Calculated properties

GGA-PBE predicts that Ga3AlN4 (P3m1) (uniaxially strained by -0.75% along [0001]) has a lattice constant a of 3.200 angstrom, a unit cell dimension c of 10.31 angstrom, a mass density of 5.308 g/cc, an avg. NN distance rNN of 1.939 angstrom, a minimum distance from Ga to its nearest neighbors of 1.955 angstrom and a longest Ga bond length in the first coordination shell of 1.975 angstrom.

GGA-PBEsol gives Zr4CAs4 (I4/mmm) (under an applied pressure of 2 GPa) a lattice constant a of 4.617 angstrom, a unit cell dimension c of 21.27 angstrom, a mass density of 4.957 g/cc, an avg. NN distance rNN of 2.485 angstrom, a minimum distance from As to its nearest neighbors of 2.570 angstrom and a longest As bond length in the first coordination shell of 2.812 angstrom.

GGA-PBE gives Ba2HfSnTe6 (P-3m1) (under an applied pressure of 3 GPa) a lattice constant a of 7.644 angstrom, a unit cell dimension c of 6.451 angstrom, a mass density of 6.804 g/cc, an avg. NN distance rNN of 3.070 angstrom and a mean distance d_avg of the 8 nearest atoms from the Sn site of 2.999 angstrom.

GGA-PBEsol predicts that WTi2VO8 (C222) (uniaxially strained by +2.4% along [010]) has a lattice constant a of 5.439 angstrom, a b-axis length of 9.342 angstrom, a unit cell dimension c of 5.441 angstrom, a mass density of 5.508 g/cc, an avg. NN distance rNN of 1.922 angstrom and a minimum distance from V to its nearest neighbors of 1.969 angstrom.

GGA-PBEsol gives FeCoNi (I4mm) a lattice constant a of 2.840 angstrom, a unit cell dimension c of 8.070 angstrom, a mass density of 8.853 g/cc and an avg. NN distance rNN of 2.389 angstrom.

r²SCAN gives In4Al2N4AsP (Cm) (uniaxially strained by +2% along [010]) a lattice constant a of 13.15 angstrom, a b-axis length of 3.768 angstrom, a unit cell dimension c of 8.723 angstrom, a mass density of 5.390 g/cc, an avg. NN distance rNN of 2.092 angstrom and a minimum distance from As to its nearest neighbors of 2.368 angstrom.

GGA-PBE gives C54 titanium disilicide (Fddd) (-1% isotropic strain within the (001) plane) a lattice constant a of 4.758 angstrom, a b-axis length of 8.185 angstrom, a unit cell dimension c of 8.578 angstrom, a mass density of 4.137 g/cc, an avg. NN distance rNN of 2.538 angstrom and a minimum distance from Si to its nearest neighbors of 2.530 angstrom. When TiSi2 (Fddd) is measured, a = 4.8, b = 8.268, c = 8.552 Å (diffraction, on the paper's own axes). When unstrained TiSi2 (Fddd) is measured, the density is 4.13 g/cm³ (pycnometry).

GGA-PBEsol gives AgCuSe (copper silver selenide) (P4/nmm) (uniaxially strained by +1% along [110]) a lattice constant a of 4.074 angstrom, a unit cell dimension c of 6.101 angstrom, a mass density of 8.213 g/cc, an avg. NN distance rNN of 2.610 angstrom, a minimum distance from Ag to its nearest neighbors of 2.690 angstrom and a longest Ag bond length in the first coordination shell of 2.918 angstrom. As measured, unstrained AgCuSe (Cu2Sb type, P4/nmm) has a = 4.08, c = 6.29 Å. As measured, unstrained AgCuSe (tetragonal, P4/nmm) has a density of 7.91 g/cm³.

GGA-PBE predicts that WMo (Cmmm) (+1.5% isotropic strain within the (010) plane) has a lattice constant a of 3.214 angstrom, a b-axis length of 4.427 angstrom, a unit cell dimension c of 4.554 angstrom, a mass density of 14.34 g/cc, an avg. NN distance rNN of 2.736 angstrom and a minimum distance from W to its nearest neighbors of 2.736 angstrom.

r²SCAN predicts that HfWO5 (C2) (+3.6% isotropic strain within the (100) plane) has a lattice constant a of 12.67 angstrom, a b-axis length of 5.059 angstrom, a unit cell dimension c of 5.774 angstrom, a mass density of 8.155 g/cc, an avg. NN distance rNN of 1.902 angstrom and a minimum distance from W to its nearest neighbors of 1.772 angstrom.

GGA-PBE gives La2YLuO6 (Pm) (-1.6% isotropic strain within the (100) plane) a lattice constant a of 6.065 angstrom, a b-axis length of 3.723 angstrom, a unit cell dimension c of 6.545 angstrom, a mass density of 7.164 g/cc, an avg. NN distance rNN of 2.261 angstrom and a minimum distance from Lu to its nearest neighbors of 2.175 angstrom.

GGA-PBEsol gives TaNb2VO10 (Amm2) a lattice constant a of 7.010 angstrom, a b-axis length of 7.027 angstrom, a unit cell dimension c of 9.256 angstrom, a mass density of 4.208 g/cc and an avg. NN distance rNN of 1.813 angstrom.

GGA-PBE gives Mo3CoB3 (Cmcm) a lattice constant a of 3.164 angstrom, a b-axis length of 8.454 angstrom and a unit cell dimension c of 10.78 angstrom.

GGA-PBE predicts that AuSbS2 (C2/m) (under an applied pressure of 4 GPa) has a lattice constant a of 6.952 angstrom, a b-axis length of 3.857 angstrom, a unit cell dimension c of 7.337 angstrom, a mass density of 7.821 g/cc, an avg. NN distance rNN of 2.619 angstrom and a minimum distance from S to its nearest neighbors of 2.571 angstrom.

GGA-PBE predicts that Zr3WRu2Si3 (Amm2) (+1.5% isotropic strain within the (001) plane) has a lattice constant a of 3.588 angstrom, a b-axis length of 12.06 angstrom, a unit cell dimension c of 6.893 angstrom, a mass density of 8.280 g/cc, an avg. NN distance rNN of 2.606 angstrom and a minimum distance from Ru to its nearest neighbors of 2.467 angstrom.

r²SCAN gives CoB (Pnma) (at 10 GPa) a lattice constant a of 5.055 angstrom, a b-axis length of 3.018 angstrom, a unit cell dimension c of 3.855 angstrom, a mass density of 7.877 g/cc, an avg. NN distance rNN of 1.937 angstrom and a minimum distance from Co to its nearest neighbors of 2.048 angstrom. When CoB (Pnma) is measured, a = 5.25, b = 3.042, c = 3.956 Å (powder X-ray diffraction, on the paper's own axes). When CoB (orthorhombic, Pnma) at ambient pressure is measured, the density is 7.25 g/cm³.

GGA-PBEsol predicts that Ga3AlP4 (P-4m2) has a lattice constant a of 3.854 angstrom, a unit cell dimension c of 10.88 angstrom, a mass density of 3.700 g/cc and an avg. NN distance rNN of 2.358 angstrom.

rev-vdW-DF2 predicts that WCrO6 (Amm2) has a lattice constant a of 7.128 angstrom, a b-axis length of 5.490 angstrom, a unit cell dimension c of 5.552 angstrom, a mass density of 5.072 g/cc and an avg. NN distance rNN of 1.721 angstrom.

r²SCAN gives SnGeO4 (P2/c) (-2.4% isotropic strain within the (100) plane) a lattice constant a of 4.662 angstrom, a b-axis length of 5.383 angstrom, a unit cell dimension c of 4.871 angstrom, a mass density of 6.945 g/cc, an avg. NN distance rNN of 1.886 angstrom and a minimum distance from O to its nearest neighbors of 1.837 angstrom.

GGA-PBEsol gives Pb2AlTaO6 (P4/mmm) a lattice constant a of 3.946 angstrom, a unit cell dimension c of 7.815 angstrom, a mass density of 9.805 g/cc, an avg. NN distance rNN of 2.083 angstrom, a minimum distance from Ta to its nearest neighbors of 1.973 angstrom and a longest Ta bond length in the first coordination shell of 1.985 angstrom.

GGA-PBEsol predicts that wurtzite CdS (P63mc) (-0.8% uniaxial strain along [11-20]) has a lattice constant a of 4.133 angstrom, a unit cell dimension c of 6.734 angstrom, a mass density of 4.845 g/cc, an avg. NN distance rNN of 2.522 angstrom, a minimum distance from S to its nearest neighbors of 2.522 angstrom and a longest S bond length in the first coordination shell of 2.529 angstrom. Experimentally, unstrained CdS (P63mc) has a = 5.83 Å. Experimentally, unstrained CdS (hexagonal, P63mc) has a density of 4.82 g/cm³ (298 K).

GGA-PBEsol predicts that Ta2NbW2C5 (R-3m) (+1.5% biaxial strain in the (0001) plane) has a lattice constant a of 3.161 angstrom, a unit cell dimension c of 37.74 angstrom, a mass density of 13.46 g/cc, an avg. NN distance rNN of 2.203 angstrom, a minimum distance from C to its nearest neighbors of 2.173 angstrom and a longest C bond length in the first coordination shell of 2.242 angstrom.

r²SCAN predicts that Hf2Zr3TaN6 (P3m1) has a lattice constant a of 3.126 angstrom, a unit cell dimension c of 16.45 angstrom, a mass density of 10.68 g/cc, an avg. NN distance rNN of 2.249 angstrom, a minimum distance from N to its nearest neighbors of 2.227 angstrom and a longest N bond length in the first coordination shell of 2.324 angstrom.

GGA-PBEsol gives hexagonal Gd2O3 (P-3m1) (+1% biaxial strain in the (0001) plane) a lattice constant a of 3.743 angstrom, a unit cell dimension c of 5.766 angstrom, a mass density of 8.607 g/cc, an avg. NN distance rNN of 2.313 angstrom, a minimum distance from O to its nearest neighbors of 2.244 angstrom and a longest O bond length in the first coordination shell of 2.589 angstrom. In experiments on unstrained Gd2O3 (cubic, Ia-3), the density is 7.41 g/cm³.

GGA-PBE gives Zr2TiN3 (C2/m) (C2/m configuration, 44% heteroatomic pairs) a lattice constant a of 16.50 angstrom, a b-axis length of 3.179 angstrom, a unit cell dimension c of 5.502 angstrom, a mass density of 6.642 g/cc, an avg. NN distance rNN of 2.213 angstrom and an angle between the a and c axes of the conventional cell of 109.4 °.

GGA-PBE gives B2 MnZn (Pm-3m) a lattice constant a of 3.026 angstrom, a mass density of 7.213 g/cc and an avg. NN distance rNN of 2.620 angstrom. Experiment gives it a = 3.07 Å (diffraction).

DFT-LDA gives Ti3Cr3C2N4 (P3m1) a lattice constant a of 2.921 angstrom, a unit cell dimension c of 13.99 angstrom, a mass density of 6.096 g/cc and an avg. NN distance rNN of 2.022 angstrom.

GGA-PBE gives Ta4WVC6 (P3m1) a lattice constant a of 3.128 angstrom, a unit cell dimension c of 15.20 angstrom, a mass density of 13.28 g/cc, an avg. NN distance rNN of 2.194 angstrom, a minimum distance from V to its nearest neighbors of 2.143 angstrom and a longest V bond length in the first coordination shell of 2.160 angstrom.

r²SCAN predicts that NbW2MoSi8 (Cmmm) (+3% isotropic strain within the (100) plane) has a lattice constant a of 4.519 angstrom, a b-axis length of 8.133 angstrom, a unit cell dimension c of 9.392 angstrom, a mass density of 7.516 g/cc, an avg. NN distance rNN of 2.627 angstrom and a minimum distance from Si to its nearest neighbors of 2.625 angstrom.

GGA-PBEsol predicts that Sb2TiAlO6 (Pmm2) (at 7.5 GPa) has a lattice constant a of 3.690 angstrom, a b-axis length of 7.405 angstrom, a unit cell dimension c of 4.110 angstrom, a mass density of 6.127 g/cc, an avg. NN distance rNN of 1.899 angstrom and a minimum distance from Al to its nearest neighbors of 1.776 angstrom.

GGA-PBE gives kesterite Cu2HgSnSe4 (-1% isotropic strain within the (001) plane) a lattice constant a of 5.822 angstrom, a unit cell dimension c of 12.01 angstrom, a mass density of 6.220 g/cc, an avg. NN distance rNN of 2.491 angstrom, a minimum distance from Cu to its nearest neighbors of 2.428 angstrom and a longest Cu bond length in the first coordination shell of 2.444 angstrom. Experimentally, unstrained Cu2HgSnSe4 (tetragonal, I-42m) has a density of 6.514 g/cm³ (calculated from X-ray lattice parameters).

PBE+U predicts that Na4Mn7CoO16 (P2/m) has a lattice constant a of 6.061 angstrom, a b-axis length of 5.962 angstrom, a unit cell dimension c of 8.995 angstrom and an angle between the a and c axes of the conventional cell of 91.50 °.